Simulation summary

compound	space group	case	functional	remark	result	experiment
cerium hexaboride	Pm-3m	-	vdW-DF-cx	-	longitudinal sound velocity 8.26 km s⁻¹; transverse speed of sound 4.96 km s⁻¹; characteristic Debye temperature Θ 732 K	Debye temperature = 747 K
CeRu2Si2	I4/mmm	-	SCAN	-	magnetization M 0.20 Bohr magnetons per atom	-
B2 YAu	Pm-3m	-	BEEF-vdW	-	formation enthalpy -0.84 eV per atom	-
tetragonal barium tungsten oxide	-	-	vdW-DF3-opt2	-	atomic volume 16.7 A^3/atom	-
ErAu2	I4/mmm	-	HSE06+D3	-	lattice parameter a 3.612 angstrom; c 8.845 angstrom	a = 3.665, c = 8.932 Å (CaC2 type)
silver tungsten oxide	Pnn2	-	DFT-HSE06	the highest of several in any direction	wavenumber of the LO mode at the zone centre 927 1/cm	-
CuCd(SeO3)2	P21/c	-	r2SCAN+U	-	magnetization M 0.10 Bohr magnetons per atom	-
sylvanite (AgAuTe4)	-	-	vdW-DF2	without LO-TO splitting	top zone-centre optical mode 139 1/cm	highest zone-centre phonon = 158 cm⁻¹ (300 K, polarized Raman)
scheelite-type sodium metaperiodate	I41/a	-	r2SCAN0	-	atomic volume 13.7 A^3/atom	volume = 14.18 Å³/atom (diffraction)
Ba2InSbSe5	Cmc21	-	optB88-vdW	-	calculated direct band gap 1.08 eV	-
LiGaS2	Pna21	-	BLYP	-	formation enthalpy -1.11 eV per atom	-
celestite (strontium sulphate)	-	-	optB88-vdW	-	atomic volume 12.9 A^3/atom	volume = 12.83 Å³/atom (diffraction)
SiB6	Pm-3m	-	r2SCAN0	-	calculated bandgap energy 1.16 eV	SiB6 (Pnnm): band gap = 0.5 eV (approximate)
Ba6BiB3S12	P21/c	-	vdW-DF2	-	calculated bandgap energy 2.46 eV	-
CsCl-type HfCo	-	-	PBE0	-	magnetization M 0.48 Bohr magnetons per atom	-
Ni3S2	R32	-	BEEF-vdW	-	formation enthalpy -0.32 eV per atom	formation enthalpy = -48.5 kcal/mol (heazlewoodite)
FeTe2O5Br	P21/c	-	HSE06+D3	D3 may have made this false	magnetization M 0.00 Bohr magnetons per atom	-
chalcopyrite silver gallium diselenide	-	-	HSEsol	-	ε(0) 9.6	static permittivity = 10.48 (along c)
beryllium aluminium silicate	P6/mcc	-	BLYP	-	bulk elastic modulus 165 GPa	bulk modulus = 176 GPa (beryl, single crystal, 298 K, adiabatic)
double perovskite cesium sodium iron chloride	-	-	BLYP	without LO-TO splitting	top zone-centre optical mode 250 1/cm	highest zone-centre phonon = 299.7 cm⁻¹ (single crystal, 110 K, polarised Raman scattering)
Sn4As3	R-3m	-	DFT-PBEsol	-	formation enthalpy -0.09 eV per atom	-
zinc aluminate spinel	Fd-3m	on the r2SCAN structure	GLLB-SC	-	calculated bandgap energy 6.78 eV	-
hexagonal dipalladium silicide	-	-	vdW-DF2	-	magnetization M 0.00 Bohr magnetons per atom	-
alpha-manganese monoarsenide	P63/mmc	-	PBE0	-	atomic volume 18.7 A^3/atom	MnAs (Pnma): volume = 16.73 Å³/atom (diffraction)